DFT results

1. Yb2V2O7 (Fd-3m): r²SCAN maximum local moment m_max 0.77 μ_B, magnetization 0.00 T, lowest energy among non-FM spin configurations, referenced to FM -4 meV per magnetic atom; vs experiment: net moment 0.482 μB/atom (give or take 0.1, at 4.2 K, by bulk magnetic measurements)
2. Ti2Sn (I4/mcm): r²SCAN maximum local moment m_max 0.74 μ_B, magnetization 0.00 T, spin polarization ratio at the Fermi energy (absolute value) 0.00 %, lowest energy among non-FM spin configurations, referenced to FM -45 meV per magnetic atom
3. Hf4VN4 (I4/m): r²SCAN maximum local moment m_max 1.33 μ_B, magnetization 0.13 T, spin polarization ratio at the Fermi energy (absolute value) 57 %, lowest energy among non-FM spin configurations, referenced to FM 4 meV per magnetic atom
4. Sr4Ca11CuO16 (I4/mmm): r²SCAN0 (remark: the magnetic order is undecided) maximum local moment m_max 0.78 μ_B, magnetization 0.03 T, lowest energy among non-FM spin configurations, referenced to FM 0.0 meV per magnetic atom
5. Zn3Cr3O8 (R-3m): r²SCAN+rVV10 maximum local moment m_max 2.23 μ_B, magnetization 0.65 T, spin polarization ratio at the Fermi energy (absolute value) 100 %, lowest energy among non-FM spin configurations, referenced to FM 10 meV per magnetic atom
6. vanadium mononitride (I4/mmm): r²SCANh maximum local moment m_max 1.30 μ_B, magnetization 0.00 T
7. LaMgSb2 (P4/nmm): r²SCAN maximum local moment m_max 0.10 μ_B, magnetization 0.04 T, spin polarization ratio at the Fermi energy (absolute value) 38 %
8. V4GaAlN2 (P-6m2): r²SCAN maximum local moment m_max 0.74 μ_B, magnetization 0.00 T, spin polarization ratio at the Fermi energy (absolute value) 0.00 %, lowest energy among non-FM spin configurations, referenced to FM -14 meV per magnetic atom